{"formula": "Ge", "sg": "Ia-3", "case": "-3% biaxial strain in the (111) plane", "xc": "r²SCAN", "density of states within about 0.2 eV of the Fermi level [states/eV per atom]": 0.164}
{"formula": "WC-type NNb", "case": "(101̄0) plane strained biaxially by +2.4%, remaining dimensions unchanged", "xc": "GGA-PBEsol", "density of states within about 0.2 eV of the Fermi level [states/eV per atom]": 0.100, "mean in-plane stress, positive in tension [GPa]": 18.21}
{"formula": "Sr2RuGeO6", "sg": "I4/m", "case": "on the lattice of Sr2RuSnO6", "xc": "GGA-PBEsol", "density of states within about 0.2 eV of the Fermi level [states/eV per atom]": 0.369, "spin polarisation near the Fermi level [%]": -94.84, "largest spin moment on one atom [μB]": 1.361}
{"formula": "gamma′-GaNi₃", "xc": "GGA-PBEsol", "density of states within about 0.2 eV of the Fermi level [states/eV per atom]": 0.921, "mean Fermi velocity [10⁵ m/s]": 2.367, "spin polarisation near the Fermi level [%]": -40.53, "shear modulus (Hill average) [GPa]": 85.75, "Young's modulus (Hill average) [GPa]": 226.4, "elastic constant C11 [GPa]": 271.9, "expt.": "C11 = 191.1 GPa (rectangular parallelepiped resonance)"}
{"formula": "Hf3TiCN3", "sg": "P4mm", "case": "-2% biaxial strain in the (110) plane", "xc": "MS2", "density of states within about 0.2 eV of the Fermi level [states/eV per atom]": 0.297}
{"formula": "C₄NbZr₃", "sg": "R3̄m", "case": "under biaxial strain of -1% in the (0001) plane", "xc": "LDA", "density of states within about 0.2 eV of the Fermi level [states/eV per atom]": 0.273}
{"formula": "NbO₆SnSr₂", "sg": "P4/mmm", "xc": "BLYP", "density of states within about 0.2 eV of the Fermi level [states/eV per atom]": 0.081}
{"formula": "PbSi", "sg": "F4̄3m", "xc": "GGA-PBEsol", "density of states within about 0.2 eV of the Fermi level [states/eV per atom]": 0.122}
{"formula": "SSeZr", "sg": "P6̄m2", "xc": "GGA-PBE", "remark": "doubtful", "density of states within about 0.2 eV of the Fermi level [states/eV per atom]": 0.234}
{"formula": "β-MnO2", "sg": "P42/mnm", "xc": "revPBE", "density of states within about 0.2 eV of the Fermi level [states/eV per atom]": 0.166, "largest spin moment on one atom [μB]": 2.480, "expt.": "ordered moment = 2.34 μB (rutile, for Mn, neutron scattering)"}
{"formula": "hexagonal NW", "sg": "P6̄m2", "xc": "r²SCAN+SOC", "density of states within about 0.2 eV of the Fermi level [states/eV per atom]": 0.517}
{"formula": "CuBiS2", "sg": "P3m1", "xc": "r²SCAN", "density of states within about 0.2 eV of the Fermi level [states/eV per atom]": 0.533}
{"formula": "AgAl₄Cu", "sg": "P4/mmm", "xc": "LDA", "density of states within about 0.2 eV of the Fermi level [states/eV per atom]": 0.330}
{"formula": "C₃Ge₂Si₅", "sg": "I4̄m2", "case": "(001) plane strained biaxially by +1.6%, remaining dimensions unchanged", "xc": "PBE+SOC", "density of states within about 0.2 eV of the Fermi level [states/eV per atom]": 0.197}
{"formula": "AlCV₂ MAX phase", "case": "under uniaxial strain of +2.4% in the [112̄0] direction", "xc": "rVV10", "density of states within about 0.2 eV of the Fermi level [states/eV per atom]": 0.600, "energy relative to the unstrained cell [meV/atom]": 5.888, "uniaxial stress, positive in tension [GPa]": 6.374}
{"formula": "Bi₂Sc₃V₃", "sg": "Amm2", "xc": "GGA-PBE", "remark": "doubtful", "density of states within about 0.2 eV of the Fermi level [states/eV per atom]": 1.181}